DFT results

## GaY3P4 (Pm-3m)
PBEsol results
theoretical VBM–CBM gap: 0.00 eV

## NaHF2 (R-3m), uniaxial [0001] strain of -1.2%
r2SCAN results
theoretical VBM–CBM gap: 7.87 eV

## IrMoO4 (Cmmm)
PBE results
remark: not the ground state
electronic density of states at the Fermi level N(E_F): 0.368 states/eV per atom
electron spin polarization in an energy window around E_F: 23.67 %
maximum site-projected spin moment: 0.616 Bohr magnetons

## L12 FePd3 (Pm-3m)
revPBE results
mean density of states in a window of roughly ±0.2 eV centred on E_F: 0.791 states/eV per atom
avg. Fermi velocity v_F: 3.157 10⁵ m/s
electron spin polarization in an energy window around E_F: -46.21 %
maximum site-projected spin moment: 3.399 Bohr magnetons
experimental value: ordered moment = 2.86 μB (Cu3Au type, for Fe)

## AlTaO4 (Cmmm)
r2SCAN results
cell volume per atom: 10.4 Å³ per atom
experimental value: AlTaO4 (C2/m): volume = 11.73 Å³/atom (diffraction)

## PbSi3C6 (R3m)
r2SCAN results
remark: doubtful: it includes the strain energy of another functional's geometry
formation energy per atom: 1.03 eV/atom

## CdSc3B (Pm-3m), at a pressure of 6 GPa
PBEsol results
cell volume per atom: 18.8 Å³ per atom

## MgCuPI (Pmm2), at a pressure of 1 GPa
r2SCAN results
lattice parameter a: 3.682 angstrom
cell length b: 4.293 angstrom
lattice parameter c: 6.375 angstrom
density ρ: 4.049 g/cc
average distance from each atom to its closest neighbor: 2.431 angstrom
⟨d_NN⟩ (Mg site, 2-fold coordination): 2.461 angstrom

## PbYPS (P4/mmm), (001) in-plane biaxial strain of +2.4%
PBE results
remark: without LO-TO splitting
highest phonon wavenumber at q = 0 (without LO–TO splitting): 201 cm^-1

## Zn4CdS5 (R3m), uniaxial [0001] strain of +1.5%
PBEsol results
average electron effective mass: 0.16 m_e

## TaZrN2 (P-6m2)
MACE-MPA-0 (machine-learned potential) results
remark: without LO-TO splitting
highest phonon wavenumber at q = 0 (without LO–TO splitting): 620 cm^-1

## Pt2Co4RhPd (P2/m)
WC results
remark: doubtful: it includes the strain energy of another functional's geometry
formation energy per atom: 0.04 eV/atom

## Zn5Se2Te3 (Cm)
WC results
average electron effective mass: 0.09 m_e

## Sb2AlAs3 (I-4m2)
LAK results
formation energy per atom: 0.08 eV/atom

## Zn3AlGaO6 (R3m)
SevenNet-l3i5+D3(BJ) (machine-learned potential) results
G_H: 49.39 GPa
polycrystalline Young's modulus (Hill): 134.7 GPa
C11: 231.9 GPa
C12: 145.6 GPa
C13: 109.0 GPa
C33: 296.8 GPa

## SnCoCuAg (F-43m)
PET-OMat-S (machine-learned potential) results
remark: without LO-TO splitting
highest phonon wavenumber at q = 0 (without LO–TO splitting): 174 cm^-1

## TaInO4 (P2/c), at the lattice parameters of GdTaO4
r2SCAN results
lowest zone-centre optic mode frequency (negative when imaginary): 91.74 cm^-1

## Nb2HfN3 (P4/mmm)
PBEsol results
mean density of states in a window of roughly ±0.4 eV centred on E_F: 0.435 states/eV per atom

## CaTaFe4 (F-43m)
rev-vdW-DF2 results
magnetic moment per atom: 0.96 μB per atom

## Cs2Rb2PI (R-3m)
PET-MAD-S 1.6 (machine-learned potential) results
lowest zone-centre optic mode frequency (negative when imaginary): 28.37 cm^-1

## AgKGeS3 (P2_1)
r2SCAN results
remark: doubtful
orientationally averaged effective hole mass (harmonic average): 2.024 m_e

## WMoO6 (Amm2)
r2SCAN results
remark: doubtful
orientationally averaged effective hole mass (harmonic average): 1.565 m_e

## Al3P2Sb (Imm2)
MS2 results
theoretical E_g^dir: 1.070 eV

## Sn3GeO4 (Cm)
HSE06@PBE results
theoretical VBM–CBM gap: 2.15 eV

## Zn6Cd2S6TeSe (Pm), (100) in-plane biaxial strain of +2%
Stillinger-Weber (force field) results
strain energy per atom: 8.023 meV atom⁻¹
mean in-plane stress σ_∥ (positive = tensile): 2.757 GPa

## Ru2WZr3Si3 (Amm2), (001) in-plane biaxial strain of -1.5%
PET-OMAD-S (machine-learned potential) results
strain energy per atom: 7.534 meV atom⁻¹
mean in-plane stress σ_∥ (positive = tensile): -5.213 GPa

## Ga3In4P2As5 (R3m), (0001) in-plane biaxial strain of -2.4%
PBE results
strain energy per atom: 11.83 meV atom⁻¹
mean in-plane stress σ_∥ (positive = tensile): -3.062 GPa

## Al2Sc3Y2N7 (R3m)
PET-MAD-S 1.6+D3(BJ) (machine-learned potential) results
remark: without LO-TO splitting
highest phonon wavenumber at q = 0 (without LO–TO splitting): 713 cm^-1

## Zn4SSe2Te (P3m1), +2.4% biaxial strain in the (0001) plane
r2SCAN results
perpendicular strain ε_⊥ along the (0001) normal: -1.309 %

## Li4Nb3Ti (Im-3m), (111) in-plane biaxial strain of -3%
PBEsol results
lattice parameter a: 6.119 angstrom
density ρ: 5.148 g/cc
average distance from each atom to its closest neighbor: 2.616 angstrom
shortest Li nearest-neighbour distance: 2.616 angstrom
longest Li–neighbour distance in the first coordination sphere: 2.746 angstrom
perpendicular strain ε_⊥ along the (111) normal: 2.449 %

## ZrHf3S8 (C2/m), uniaxial [001] strain of +0.8%
r2SCAN+rVV10 results
theoretical VBM–CBM gap: 1.06 eV

## CdPb4S4Se (Cm)
PBE results
theoretical E_g^dir: 1.053 eV